First-principles data

With HSEsol, we obtain for tetragonal Mn2 Si2 Th1 in I4/mmm, No. 139 (uud state) a net spin moment of 0.29 μB per atom.

Calculations on rhombohedral Cr1 In4 Mg1 Se8 in R3m, No. 160 with DFT (r2SCAN) yield a net spin moment of 0.27 μB per atom.

Calculations on monoclinic Cd2 Sn3 V1 Zn1 in C2/m, No. 12 with DFT-PBEsol (remark: not the ground state) yield a net spin moment of 0.21 μB per atom.

With r2SCAN+rVV10, we obtain for triclinic Cl12 Ni1 Ta2 in P-1, No. 2 (uniaxial [100] strain of -1.2%) a net spin moment of 0.13 μB per atom.

Calculations on tetragonal Co1 Fe2 Zn1 in P4mm, No. 99 with DFT-PBEsol yield a net spin moment of 1.49 μB per atom.

Calculations on U3ReO12 in Im-3m (+2.25% biaxial strain in the (110) plane) with DFT (r2SCAN) yield a net spin moment of 0.06 μB per atom.

With hybrid DFT (HSE06), we obtain for rhombohedral Ba1 Cu1 F6 in R-3m, No. 166 a net spin moment of 0.12 μB per atom.

Calculations on L10 iron platinum with PBEsol+SOC yield a net spin moment of 1.59 μB per atom. Experiment gives it a net moment of 1.7 μB/atom.

Calculations on orthorhombic Ir1 Nb2 O8 Ru1 in Imm2, No. 44 (biaxially strained by +0.5% in the (001) plane) with DFT (r2SCAN) yield a net spin moment of 0.08 μB per atom.

Calculations on tetragonal As3 K1 Mn4 in P4/mmm, No. 123 with DFT-PBEsol yield a net spin moment of 1.12 μB per atom.

With DFT-PBEsol, we obtain for orthorhombic Mn1 W5 in Cmmm, No. 65 a net spin moment of 0.21 μB per atom.

Calculations on tetragonal Co1 Fe1 Ga1 Ru1 in P4/nmm, No. 129 with v2-sregTM yield a net spin moment of 1.05 μB per atom.

With OFR2, we obtain for Co5Ir in P4/mmm a net spin moment of 1.37 μB per atom.

Calculations on monoclinic Fe3 Mn1 Ni1 Pt1 in Pm, No. 6 with DFT-PBEsol yield a net spin moment of 1.50 μB per atom.

Calculations on Ti2Ag in Cmcm with HISS yield a net spin moment of 0.73 μB per atom.

Calculations on cubic Bi1 O3 V1 in Pm-3m, No. 221 (cell parameters taken from AlBiO3) with r2SCAN+SOC yield a net spin moment of 0.32 μB per atom.